crystal; space group; system; functional; remark; result; experiment
In2Al6P5As3; P3m1; -; GGA-PBEsol; -; hole conductivity effective mass (directional harmonic mean) 0.293 m0; -
HAlSeO5; C2/c, #15; on the lattice of HAlSO5; mBJ; -; calculated band gap 5.8 eV; -
tetragonal germanium disulfide; I-42d, #122; -; WC; -; bulk elastic modulus 22 GPa; GeS2 (amorphous): bulk modulus = 13.5 GPa
Sr2PdLiAs2; Amm2, #38; -; DFT-LDA; -; calculated band gap 0.0 eV; -
In2CS; I-42d; +1.5% uniaxial strain along [110]; r2SCAN meta-GGA; -; "onset of the high-absorption region (α ≥ 10/μm) 2.522 eV; optical reflectance for 589 nm light 26.11 %; n at 589 nm 3.055; 589 nm extinction coefficient 0.305; n at 193 nm 1.880; 193 nm extinction coefficient 2.006"; -
Al5PtNi2; I4/mmm, #139; -; PET-OMat-S (machine-learned potential); -; "G_Hill 51.42 GPa; E_Hill 137.7 GPa; elastic modulus C11 226.4 GPa; elastic modulus C12 85.94 GPa; elastic modulus C13 117.0 GPa; elastic modulus C33 190.3 GPa"; -
Cs4Ca4AsPSb2; Aem2; at 4.5 GPa; BEEF-vdW; -; calculated minimum direct band gap 1.716 eV; -
sodium bifluoride; R-3m, #166; -; DFT-LDA; -; Debye temperature derived from elastic moduli 310.6 K; -
YRh2B2C; I4/mmm, #139; at 20 GPa; HSE06 hybrid DFT; -; calculated band gap 0.0 eV; -
LaGa2Si2; P-3m1, #164; -; MS2; -; formation energy -0.3 eV atom⁻¹; -
orthorhombic-I ZrO2; Pbca; +4.5% shear strain between [010] and [001]; r2SCAN meta-GGA; -; "strain energy per atom 9.104 meV/atom; shearing stress 5.676 GPa"; -
InGa2AlAs4; P-42m; -; SOGGA11; -; calculated minimum direct band gap 0.676 eV; -
LiAg2NbSe4; P-42m; -; GGA-PBEsol; without LO-TO splitting; highest-frequency Γ mode without LO–TO splitting 404 1/cm; -
IrGa2Al6; P-62m; -; mBEEF; -; N(E) within ~0.2 eV of EF 0.296 states/eV per atom; -
Hf4BP3; Pm-3m, #221; at 6 GPa; HSE12s; -; N(E) within ~0.2 eV of EF 0.229 states/eV per atom; -
Ga3AsTe3; R3m, #160; at 6 GPa; GGA-PBEsol; -; N(E) within ~0.2 eV of EF 0.442 states/eV per atom; -
HfZr2Pt4Ge4; Immm, #71; at 8 GPa; r2SCAN meta-GGA; -; "longest Zr bond length in the first coordination shell 3.208 Å; volume change -3.946 %"; -
PdHF6; C2/m, #12; +0.75% biaxial strain in the (001) plane; r2SCAN+D3(BJ); -; "strain energy per atom -0.332 meV/atom; mean in-plane normal stress in the tension-positive convention 0.308 GPa"; -
CaYFe2O5; P4/mmm; -; GGA-PBEsol; -; "elastic modulus C13 61.52 GPa; elastic modulus C33 147.1 GPa; elastic modulus C44 44.72 GPa; maximum local spin moment 2.682 μB; ν_VRH 0.289; polycrystalline longitudinal sound velocity 6.364 km/s"; -
LaScAl2O6; P-3m1, #164; +1% uniaxial strain along [11-20]; GW (G₀W₀@r2SCAN); -; "calculated minimum direct band gap 5.636 eV; 50th-percentile optical transition energy 11.31 eV"; -
MgZr3C; Pm-3m, #221; -; r2SCAN meta-GGA; -; volume 19 Å^3/atom; -
chalcopyrite zinc tin phosphide; I-42d, #122; -; HSE06 hybrid DFT; -; "a-axis lattice constant 5.666 Å; lattice parameter c 11.34 Å; calculated density 4.490 g/cm³; avg. NN distance rNN 2.427 Å; shortest Sn–neighbor distance in the first coordination shell 2.512 Å; longest Sn bond length in the first coordination shell 2.512 Å"; a = 5.651, c = 11.302 Å (chalcopyrite, ordered, X-ray diffraction), density = 4.52 g/cm³ (chalcopyrite, 298 K, X-ray)
Mg4Sc2N; I4/mmm; -; GGA-PBEsol; -; bulk elastic modulus 57 GPa; -
Sb4S2SeTe3; Imm2; -; GGA-PBEsol; -; calculated band gap 0.0 eV; -
AgSnGaF6; P3, #143; -1.5% biaxial strain in the (0001) plane; HSE06 hybrid DFT; -; calculated band gap 5.0 eV; -
Li2InNiF8; Cmmm, #65; -; HSE12; -; magnetic moment 0.1 μB per atom; -
Sc6AlGaO2; Fmmm, #69; -1% uniaxial strain along [010]; r2SCAN meta-GGA; -; "longest Ga bond length in the first coordination shell 3.293 Å; avg. transverse strain εT 0.274 %"; -
AgZrPd2; P63/mmc, #194; -; PET-OMAD-S (machine-learned potential); -; bulk elastic modulus 152 GPa; -
orthorhombic tridymite (SiO2); C2221; +1.6% biaxial strain in the (010) plane; rigid-ion Morse (force field); -; volume 16 Å^3/atom; unstrained SiO2 (C2221): volume = 15.08 Å³/atom (diffraction)
MgTaCo4Ga2; P4/mmm, #123; -; r2SCAN meta-GGA; -; magnetic moment 0.2 μB per atom; -
Mn4Fe2GeSi; P-4m2; -2.4% biaxial strain in the (001) plane; MACE-MPA-0 (machine-learned potential); -; volume 11 Å^3/atom; -
Rb2Al2BiAsH2; Pm; -; GGA-PBEsol; -; conduction-band effective mass 0.12 m0; -